DFT results

With GGA-PBE, we obtain for PbTi2ZrS6 (P4/mmm) an enthalpy of formation of -0.79 eV per atom.
With GGA-PBE, we obtain for YNbO4 (P-4m2, #115) an enthalpy of formation of -2.96 eV per atom.
Calculations on Al4P3As (Amm2, #38) with GGA-PBE yield an enthalpy of formation of -0.59 eV per atom.
With MACE-MPA-0 (machine-learned potential), we obtain for ZnS2O5 (Pbcn, #60) (remark: doubtful: it relaxed to a cell whose proportions differ from the given one's by over 8%) an enthalpy of formation of -1.32 eV per atom.
Calculations on ZrSiC2 (P3m1) (P3m1 order with 38% unlike pairs) with GGA-PBE yield an enthalpy of formation of -0.05 eV per atom.
Calculations on gamma-TiCu (P4/nmm) with LDA (remark: doubtful: it includes the strain energy of another functional's geometry) yield an enthalpy of formation of -0.15 eV per atom. In the lab, it shows a formation enthalpy of -22.2 kJ/mol (powder, calorimetry).
Calculations on TiTaCo3Al3 (R-3m, #166) with SCAN (remark: doubtful: it includes the strain energy of another functional's geometry) yield an enthalpy of formation of -0.24 eV per atom.
Calculations on TaNb3S8 (P2/m, #10) with GGA-PBEsol yield an enthalpy of formation of -0.98 eV per atom.
Calculations on WMoSe4 (P-6m2, #187) with rev-vdW-DF2 yield an enthalpy of formation of -0.62 eV per atom.
Calculations on Cd3S2Se (I4/mmm, #139) with SevenNet-0 (machine-learned potential) yield an enthalpy of formation of -0.49 eV per atom.
Calculations on Fe2Ni5 (R-3m, #166) with MACE-MPA-0 (machine-learned potential) yield an enthalpy of formation of 0.03 eV per atom.
Calculations on InAlSb2 (Ima2, #46) with GGA-PBE yield an enthalpy of formation of -0.15 eV per atom.
With GGA-PBE, we obtain for Ga3AlO6 (R32, #155) (R32 configuration, 50% heteroatomic pairs) (remark: doubtful: it includes the strain energy of another functional's geometry) an enthalpy of formation of -2.09 eV per atom.
With GGA-PBE, we obtain for V3P2Se3 (P-62m, #189) (remark: doubtful: it includes the strain energy of another functional's geometry) an enthalpy of formation of -0.24 eV per atom.
With PET-OMAD-S (machine-learned potential), we obtain for Cd3NSb (Pmmm, #47) an enthalpy of formation of 0.32 eV per atom.
Calculations on BaSrPt10 (P6/mmm, #191) with r²SCAN yield an enthalpy of formation of -0.58 eV per atom.
With LAK, we obtain for Mg6SSe5 (P3m1) (remark: doubtful: it includes the strain energy of another functional's geometry) an enthalpy of formation of -1.47 eV per atom.
Calculations on Zn3MoN4 (Pmc21) with WC yield an enthalpy of formation of -0.31 eV per atom.
Calculations on BaWSb2 (I4/mmm, #139) with GGA-PBE (remark: doubtful: it includes the strain energy of another functional's geometry) yield an enthalpy of formation of -0.20 eV per atom.
With GGA-PBEsol, we obtain for ZrNbCN (R3m) (remark: doubtful: it includes the strain energy of another functional's geometry) an enthalpy of formation of -1.23 eV per atom.
Calculations on Cu2WO4 (Fd-3m) with GGA-PBEsol yield an enthalpy of formation of -1.23 eV per atom.
With PBEsol+D3, we obtain for InGaPSb (I-4m2) an enthalpy of formation of -0.12 eV per atom.
With r²SCAN, we obtain for W4SeTe7 (Pm, #6) (remark: doubtful: it includes the strain energy of another functional's geometry) an enthalpy of formation of -0.16 eV per atom.
With r²SCAN, we obtain for Pt2Te2SeS (Pm, #6) an enthalpy of formation of -0.41 eV per atom.